Compound; Symmetry; System; Theory; Calculated band-gap energy [eV]; lab value
Ga3AlO6; R3; -; GGA-PBE; 3.39; Al0.5Ga1.5O3 (alloy, monoclinic beta, C2/m): band gap = 5.15 eV (film, XPS energy loss onset)
zirconia; -; slab cut parallel to the (010) plane, thickness ≈ 8 Å, Sn substituted for the outermost Zr; HSE06@PBE; 3.26; -
AlAs2B; No. 115; -; r2SCAN+rVV10; 0.89; -
ordered GaP0.5As0.5; No. 26; -; B3LYP; 2.21; GaP0.5As0.5 (alloy, F-43m): band gap = 2.0 eV (300 K)
FeMoPt2 (110) surface; No. 123; d_slab = 3.8 Å; GGA-PBE; 0.00; -
ordered CsSn2Cl2.5Br2.5; No. 8; -; GGA-PBE; 2.94; -
half-Heusler AuLuSn; -; -; GGA-PBE; 0.00; -
ordered In0.5Al0.5P; -; slab cut parallel to the (11-20) plane, around 8 Å thick, {110} surface in the parent cubic setting; optB88-vdW; 1.54; -
CdGePAs; R3m; (11-20) surface, 6.1 Å film; GGA-PBE; 0.00; -
HfTiO4; P21/m; -; GGA-PBE; 3.59; HfTiO4 (orthorhombic, Pbcn): optical gap = 3.42 eV (nanostructure, nanocrystalline sputtered film, allowed indirect transition, optical transmission)
wurtzite gallium phosphide (10-10) surface; No. 186; d_slab = 13.5 Å; HSE06@PBE; 2.11; GaP (P63mc): band gap = 2.19 eV (nanostructure, film, 10 K, photoluminescence excitation)
Au10RbSr; No. 191; -; LDA+SOC; 0.00; -
rhombohedral antimony (11-20) surface; No. 166; d_slab = 8.8 Å; optB88-vdW; 0.00; bulk Sb (amorphous): band gap = 0.1 eV
MgMn6Sn5Ge; P6mm; -; r2SCAN+rVV10; 0.00; -
SiGe; Iba2; (100) surface, 6.8 Å film, hydrogen-capped; r²SCAN; 0.80; Si0.5Ge0.5 (alloy, amorphous): optical gap = 1.45 eV (film, hydrogenated a-Si,Ge:H, about 50 at.% Ge, glow discharge, Tauc plot)
ordered Mg0.25Cd0.75S (010) surface; No. 11; d_slab = 5.7 Å; PBEsol+D3; 0.00; -